Computed values

Compound	Space group	Case	Functional	Result	expt.
GaAlO3	R-3	-	DFT-HSE06	calculated smallest direct gap 6.17 eV; calculated E_gap with SO coupling 6.04 eV	GaAlO3 (alloy, R-3c): band gap 6.45 eV (film, XPS energy-loss onset)
Cu5ZnPt2O8	Cmmm	-	r2SCAN+U	calculated density 8.16 g/cm3; ΔE vs. competing phases 19 meV per atom	-
ordered Cu3Ta0.5Nb0.5Te4	F-43m	(100) face	DFT-r2SCAN	valence band maximum below the vacuum level 4.5 eV	-
Cd2Te3O8	C2/c	temperature: 900, bands: hse06, carriers: holes, doping: 19	AMSET without the carriers' screening of phonons (r2SCAN's bands fitted to HSE06's, with spin-orbit coupling)	μ_h (AMSET, 900 K) 0.0 cm²/Vs; AMSET hole mobility along the second-best axis at 900 K 0.0 cm²/Vs; POP share of the total hole scattering rate at 900 K (pure crystal) 95 %; polar optical phonon scattering rate of holes in the pure crystal at 900 K 1540.4 per ps; AMSET-calculated mobility at 900 K for a hole concentration of 10¹⁹ cm⁻³ 0.0 cm²/Vs; σ (p = 10¹⁹ cm⁻³, 900 K, AMSET) 0.00 S/cm	-
intermetallic Li4La3Pt4	Immm	-	DFT-r2SCAN	formation energy -0.8 eV atom⁻¹	-
intermetallic LiTaIrAl	F-43m	-	DFT-r2SCAN	calculated density 11.75 g/cm3; ΔE vs. competing phases -129 meV per atom; cohesive energy (E_coh) 5.81 eV atom⁻¹	-
Hf4TaReTe4 (hafnium tantalum rhenium telluride)	Cmmm	(010) face	r2SCAN+rVV10	E_vac − E_F 3.8 eV	-
T′-lanthanum cuprate	-	-	Boltzmann equation in r2SCAN+U	fraction of the lattice thermal conductivity from wave-like tunneling at 300 K in r2SCAN with a Hubbard U correction 4 %; r2SCAN+U average phonon linewidth-to-frequency ratio at 300 K 2.5 %	-
Cs2KFeF6 (cesium potassium iron fluoride)	Fm-3m	-	r2SCAN, Reuss's bound at 300 K	Reuss bulk modulus K_R at 300 K (r2SCAN) 34.7 GPa	-
MgGaAlO4 (magnesium gallium aluminum oxide)	Imma	temperature: 300, grain: 20	Boltzmann equation in r2SCAN	lattice thermal conductivity (κ_xx + κ_yy + κ_zz)/3 at 300 K (r2SCAN, BTE) 40.05 W/m·K; lowest principal lattice thermal conductivity at 300 K from the phonon Boltzmann equation with r2SCAN force constants 38.14 W/m·K; max/min LTC anisotropy at 300 K (DFT-r2SCAN + BTE) 1.09; r2SCAN Boltzmann-equation mean phonon linewidth relative to frequency at 300 K 0.71 %; coherence fraction κ_C/(κ_P + κ_C) at 300 K from r2SCAN BTE calculations 1.57 %; isotropically averaged lattice contribution to the thermal conductivity for a crystallite size of 20 nm at 300 K (DFT, r2SCAN) 10.1 W/m·K	-
Ga2GeO5	P-1	-	DFT-r2SCAN	calculated density 5.74 g/cm3; ΔE vs. competing phases 12 meV per atom; cohesive energy (E_coh) 4.94 eV atom⁻¹	Ga2GeO5 (Pnnm): density 4.98 g/cm³
Fe3Cu	Fm-3m	-	revTPSS	highest magnetic moment on any atom 2.64 Bohr magnetons; net magnetization 1.95 T; Fermi-level spin polarization magnitude 45 %; energy by which FM order is favored over the best competing order 75 meV per magnetic atom	-